Computed values

Ga4Sb3As (space group P-43m), +2% uniaxial strain along [001], other dimensions held | PBEsol | mean distance to the nearest neighbour: 2.577 Å | shortest distance from Sb to its first shell of neighbours: 2.649 Å | longest distance from Sb to its first shell of neighbours: 2.651 Å
orthorhombic RbCaI₃ (space group No. 62) | PBEsol | mean electron effective mass: 0.73 m_e
diamond-cubic Ge (space group Fd-3m) | PBEsol+D3(BJ) | volume: 22.4 Å³/atom; vs lab value: volume = 22.64 Å³/atom (298 K, diffraction)
Si2GeSn (space group Pmm2), +1% uniaxial strain along [001] | PW91 | energy relative to the unstrained cell: 0.629 meV/atom | uniaxial stress, positive in tension: 0.862 GPa
tetragonal ordered In₀.₂₅Sc₀.₇₅N (space group No. 123) | PET-OMat-S (machine-learned potential) | formation energy: -1.38 eV/atom
Be2YN2Cl (space group P-6m2) | PBE (remark: without LO-TO splitting) | highest zone-center phonon frequency: 801 cm-1
trigonal ordered CdS₀.₅Se₀.₂₅Te₀.₂₅ (space group No. 156) | PET-OMat-S (machine-learned potential) (remark: without LO-TO splitting) | highest zone-center phonon frequency: 270 cm-1
trigonal CrMoN₂ (space group No. 164) | PET-OMat-S (machine-learned potential) | lowest optical phonon at the zone centre (negative if imaginary): -48.41 cm⁻¹